Within GGA-PBEsol, Ni3Cu2Al5 (#123) (-1.5% uniaxial strain along [110]) is found to have a mean atomic volume of 12.2 Å^3/atom.
Within GGA-PBEsol, InGaAl4N6 (#156) (at 2.5 GPa) is found to have a (V − V0)/V0 of -1.307 %.
Within GGA-PBE, KLaSn2O6 (Amm2) (+2% biaxial strain in the (010) plane) is found to have an average in-plane stress (tensile positive) of 4.628 GPa.
Within r²SCAN, β-Si3N4 (#176) is found to have a calculated band-gap energy of 4.99 eV. When Si3N4 (amorphous) is measured, the band gap is 5.0 eV (298 K).
Within r2SCAN+D3(BJ), CdSn2ZnO4 (#25) (at 6 GPa) is found to have a unit cell dimension a of 5.364 Å, a lattice parameter b of 5.429 Å, a unit-cell parameter c of 3.985 Å, a ρ_calc of 6.856 g cm⁻³, a mean NN distance of 2.060 Å and a distance from tin to the closest atom in its first coordination shell of 2.150 Å.
Within HSE, ScGaGeSiO7 (#1) (-3% biaxial strain in the (001) plane) is found to have a calculated smallest direct gap of 5.946 eV.
VNbC2 (#123) (on the lattice of TaNbC2) was studied in GGA-PBE, where its c13 equals 84.82 GPa, its c33 equals 416.6 GPa, its c44 equals 154.9 GPa, its Poisson's ratio νH in the Hill approximation equals 0.183, its speed of sound (longitudinal, polycrystalline) equals 8.132 km s⁻¹ and its isotropic aggregate VS equals 5.066 km s⁻¹.
Within GGA-PBEsol, Ba2SrSi6 (#164) is found to have a mean atomic volume of 24.0 Å^3/atom.
Within r²SCAN, 1T-CrS2 is found to have a net magnetic moment μ of 0.71 μ_B/atom.
PbPt2O3 (#65) was studied in MACE-MPA-0 (machine-learned potential), where its bulk modulus K equals 90 GPa.
Heusler MnPd2Ge (#225) was studied in WC, where its density of states within about 0.2 eV of the Fermi energy equals 0.503 states/eV per atom, its ⟨vF⟩ equals 5.568 10⁵ m/s, its spin polarization ratio near the Fermi energy equals -10.40 % and its largest single-site spin moment (m_max) equals 3.785 Bohr magnetons.
ordered Si0.5Ge2.5N4 (#6) (+3% biaxial strain in the (001) plane, other dimensions held) was studied in r²SCAN, where its electron effective mass equals 0.26 mₑ.
Al5P3As2 (I-4m2) (on the lattice of Ga5P3As2) was studied in GGA-PBE, where its calculated smallest direct gap equals 1.644 eV.
K2PtC2 (P-3m1) was studied in r²SCAN, where its c33 equals 343.2 GPa, its c44 equals 6.34 GPa and its Poisson's ratio νH in the Hill approximation equals 0.305.
D022 MoAl3 was studied in rev-vdW-DF2, where its mean atomic volume equals 15.0 Å^3/atom. As measured, MoAl3 (Cm) has a volume of 15.11 Å³/atom (diffraction).
Within r²SCAN, CaSrTi2O6 (#25) (+0.75% uniaxial strain along [100]) is found to have a strain energy of 0.525 meV atom⁻¹ and a longitudinal stress in uniaxial tension (+) or compression (−) of 1.906 GPa.